Simulation summary

SevenNet-l3i5 (machine-learned potential) predicts that Al2Ga3N2Sb3 in R3m has a formation energy from the elements of 0.10 eV atom⁻¹.
MACE-MPA-0 (machine-learned potential) predicts that Nb2WZr in Fm-3m (remark: without LO-TO splitting) has a highest Γ-point phonon frequency of 189 1/cm.
DFT-LDA gives Ag2As4Ba in Fddd a DOS within ~0.4 eV of EF of 0.113 states/eV per atom.
When unstrained AgAlO2 (P63/mmc) is measured, the volume is 11.09 Å³/atom (diffraction). r2SCAN meta-GGA predicts that 2H delafossite AgAlO2 (-0.75% biaxial strain in the (11-20) plane) has a volume per atom of 10.9 A^3/atom.
r2SCAN meta-GGA gives SnTi2 in Cmmm a mass density of 6.481 g/cm³, a mean distance to the closest neighbouring atom of 2.852 Å, a length of lattice vector a of 4.237 Å, a b of 13.47 Å, a cell length c of 3.851 Å and a ⟨dNN⟩ (Ti site, 12-fold coordination) of 2.965 Å.
r²SCAN+rVV10 predicts that CoNiS2 in P-4m2 (+1.5% uniaxial strain along [100]) has a volume per atom of 16.3 A^3/atom.
MACE-MPA-0+D3(BJ) (machine-learned potential) predicts that ClH2HgN in Pmma (+0.5% uniaxial strain along [010]) has a frequency of the lowest Γ-point optical mode (negative values denote imaginary frequencies) of 38.74 1/cm.
In experiments on MgTe (F-43m), the band gap is 3.6 eV. HSE06 hybrid DFT predicts that NaCl-type MgTe has a calculated energy band gap of 1.03 eV.